First-principles data

1. cerium monosilicide in Pnma, No. 62: DFT-r2SCAN formation energy from the elements -0.74 eV/atom
2. NaLi4Mg4Zn6Al5Te20 in I-4: DD-r²SCANH with spin-orbit coupling computed band gap Eg 2.98 eV
3. Cu11As in P4/mmm, (001) surface, another cut: DFT-r2SCAN surface energy σ 1.10 J/m^2
4. Ba4HI2Lu3O7 in Cmcm, No. 63: DFT-r2SCAN computed band gap Eg 3.40 eV
5. NiAlO2 in R-3m: DFT (LDA) formation energy from the elements -2.28 eV/atom
6. Zn7Ni8Mn(CN)32 in P-42m: DFT-r2SCAN (remark: the magnetic order is undecided) highest magnetic moment on any atom 3.89 Bohr magnetons, saturation magnetization 0.04 T, lowest energy among non-FM spin configurations, referenced to FM 0.0 meV per magnetic atom
7. Ba3AuO4 in Pmma, (001) surface: r²SCAN+rVV10 surface energy σ 0.80 J/m^2
8. MgN2Sr2 in P21/m, No. 11: r²SCAN+rVV10 average volume per atom 19.1 Å^3/atom
9. GaIO6Zn in P321, No. 150: r²SCAN+rVV10 volumetric mass density 6.20 g/cm3, energy relative to competing phases -27 meV atom⁻¹, cohesive energy (E_coh) 3.77 eV/atom
10. Ge2La2SiSr in Cmcm, No. 63, (010) surface: DFT-r2SCAN (remark: on (010), with the saddle 0.70 eV below the gas) Ea(N2(g) dissociative adsorption, r2SCAN) 0.00 eV
11. CdLi2S4Si in I-42m, No. 121: DFT-HSE06 computed band gap Eg 2.43 eV [experimental value: CdLi2S4Si (Pmn21): band gap = 3.76 eV]
12. Co8Fe8Ga5Te4 in P4/mmm, No. 123: DFT-r2SCAN average volume per atom 16.0 Å^3/atom
13. Cl3CsHg in P32, No. 145: r²SCAN+rVV10 average volume per atom 30.8 Å^3/atom [experimental value: Cl3CsHg (P21/c): volume = 31.11 Å³/atom (diffraction)]
14. SiSe2 in I-42d: G₀W₀@r²SCAN (with r²SCAN's spin-orbit coupling added) computed spin-orbit-corrected G0W0 minimum direct gap 4.07 eV, computed difference between the direct and fundamental band gaps (G0W0+SOC) 0.10 eV
15. Ba4O6Tc in P4/mmm, No. 123: DFT-r2SCAN net magnetic moment μ 0.00 μB per atom
16. B8Hf2Hg2Nb2Sc in P-3m1, No. 164, NSP calculation: DFT-r2SCAN formation energy from the elements -0.77 eV/atom